Calculated properties

Formula	Space group	System	experiment	Theory	Remark	Result
SrScAu2Ga2	P-3m1	-	-	WC	-	theoretical electronic band gap 0.00 eV
InAl4Sb3As2	R3m	cell parameters taken from GaAl4Sb3As2	-	mTASK	-	theoretical electronic band gap 1.76 eV
In2Ga3As2Sb3	R3m	(10-10)-plane biaxial strain: -0.5%	-	r2SCAN	-	lattice parameter along the a axis 4.339 Å; c-axis length 52.94 Å; density 5.530 g/cm³; mean nearest-neighbour (NN) spacing 2.595 Å; minimum first-shell coordination distance d_min of Sb 2.635 Å; maximum distance from Sb to its first-shell neighbors 2.824 Å
NaLi3TiS4	P-43m	-	-	GW (G0W0@HSE06)	-	theoretical electronic band gap 5.13 eV
La2LuScO6	P-6m2	-	-	r2SCAN+D3(BJ)-ATM	-	electron effective mass 0.54 m₀
ZrTi5O3	P31m	-	-	r2SCAN	-	density 5.449 g/cm³; mean nearest-neighbour (NN) spacing 2.127 Å; lattice parameter along the a axis 5.214 Å; c-axis length 4.900 Å; mean bond length at the Ti site for 3-fold coordination 2.165 Å; mean bond length at the Zr site for 3-fold coordination 2.234 Å
PtS	P42/m	(001)-plane biaxial strain: -1.5%	-	SevenNet-l3i5 (machine-learned potential)	-	strain energy Es 4.304 meV per atom; average in-plane stress (σxx + σyy)/2 (tensile > 0) -2.666 GPa
WPtAu	I4mm	cell parameters taken from WPtNi	-	r2SCAN	-	mean nearest-neighbour (NN) spacing 2.631 Å; average Au-site bond length (12 nearest neighbors) 2.714 Å
W	Cccm	-	W (phase not stated): band gap 0 eV (a metal, no gap)	HISS	-	theoretical electronic band gap 0.00 eV
CdHgSeTe	Pm	uniaxial [001] strain of +0.8%	-	MACE-MPA-0 (machine-learned potential)	without LO-TO splitting	highest Γ-point phonon frequency 159 cm-1
Ba2PdPtTe2	Pc	-	-	mBEEF	doubtful: it includes the strain energy of another functional's geometry	ΔH_mix relative to BaPdTe (I41md) and BaPtTe (I41md) 1.436 meV per atom
VMoSe4	P-6m2	-	-	r2SCAN+rVV10	-	density 6.217 g/cm³; mean nearest-neighbour (NN) spacing 2.509 Å; lattice parameter along the a axis 3.318 Å; c-axis length 12.96 Å; average V-site bond length (6 nearest neighbors) 2.487 Å
anhydrite (CaSO4)	Cmcm	uniaxial [100] strain of +1.6%	-	HSE06	-	theoretical electronic band gap 8.04 eV
Cs2H2FI3	Fmm2	-	-	ωB97X	-	theoretical direct band gap 8.152 eV
Pb3CdTe3S	Pmmm	-	-	r2SCAN	-	heat of formation -0.50 eV per atom
V2GeC	P63/mmc	-	-	HSE06	-	density of states within about 0.2 eV of the Fermi energy 0.357 states/eV per atom
Ca3NbN3	Cmcm	-	-	PBEsol	-	lowest q = 0 optical phonon frequency ν_opt (minus sign if imaginary) 39.20 cm-1; mean κ_lat (T = 300 K) 6.082 W m⁻¹ K⁻¹; average κL at 300 K (isotopically pure) 6.112 W m⁻¹ K⁻¹
Zn2Cd3Te5	I-4m2	-	Zn0.40Cd0.60Te (alloy, F-43m): band gap 1.84 eV (film, 4.5 K, exciton photoluminescence plus binding energy)	r2SCAN	-	theoretical electronic band gap 1.30 eV
tetragonal scheelite BiVO4	-	uniaxial [001] strain of +2%	unstrained BiVO4 (monoclinic scheelite (clinobisvanite), C2/c): highest zone-centre phonon 826 cm⁻¹ (powder, Raman spectroscopy)	r2SCAN	without LO-TO splitting	highest Γ-point phonon frequency 824 cm-1
ScInN2	R3m	-	-	PBEsol on HSE06 bands+SOC	-	one-third of the trace of the electron mobility tensor at 300 K 933.1 cm2/V·s; electron mobility perpendicular to the c axis at 300 K 1041 cm2/V·s; 300 K electron mobility along the crystallographic c-axis 717.2 cm2/V·s; longitudinal electron mobility (parallel to stress, 300 K) 717.2 cm2/V·s; mean electron mobility transverse to the applied stress at 300 K 1041 cm2/V·s; hole mobility μh at 300 K (averaged over directions) 27.93 cm2/V·s
NbReS3Se	P3m1	-	-	HSE06+D3(BJ)	-	density of states within about 0.2 eV of the Fermi energy 0.510 states/eV per atom
GeSb4Se7	P-3m1	-	-	rVV10	-	G_VRH 25.28 GPa; Hill-averaged Young's modulus 63.08 GPa; stiffness matrix element C11 89.62 GPa; stiffness matrix element C12 24.76 GPa; stiffness matrix element C13 26.45 GPa; stiffness matrix element C33 51.99 GPa
Al4BNPAs3	Cm	-	-	LC-ωPBE	-	theoretical direct band gap 4.977 eV
CsKScBiSe4	P2/m	-	-	PET-OMAD-S (machine-learned potential)	without LO-TO splitting	highest Γ-point phonon frequency 232 cm-1
Ga3AlN2As2	P3m1	-	-	LDA	-	density of states within about 0.2 eV of the Fermi energy 0.119 states/eV per atom
HfSnS2	R-3m	-	-	PET-OMat-S (machine-learned potential)	without LO-TO splitting	highest Γ-point phonon frequency 351 cm-1
MgCd2HgO4	Cmmm	-	-	HSE06	-	average volume per atom 12.5 Å3/atom
Zr4CO	P2/m	-	-	WC	-	average volume per atom 16.3 Å3/atom
CoSnSi	P21/m	-	-	r2SCAN	-	density of states within about 0.2 eV of the Fermi energy 0.330 states/eV per atom; polarization-averaged intraband plasma energy 4.231 eV; direction-averaged ρλ 16.98 10⁻¹⁶ Ω m²
MgTa2Zr	P4mm	cell parameters taken from MgHf2Zr	-	LAK	-	density of states within about 0.2 eV of the Fermi energy 0.999 states/eV per atom; Fermi-surface average of vF 2.520 10⁵ m/s
FeCu2Ga4	I4/mmm	cell parameters taken from FeCu2Al4	-	PBEsol+DMFT	-	highest long-lived on-site d-electron moment in the paramagnetic (PM) phase 0.794 μ_B; maximum equal-time d-shell moment 1.814 μ_B; mass enhancement factor 1.714
Ga2TeS	P-3m1	+2.25% shear strain between [1-100] and [0001]	-	HSE06+D3	-	theoretical direct band gap 1.511 eV; strain energy Es 0.124 meV per atom; tangential stress 0.161 GPa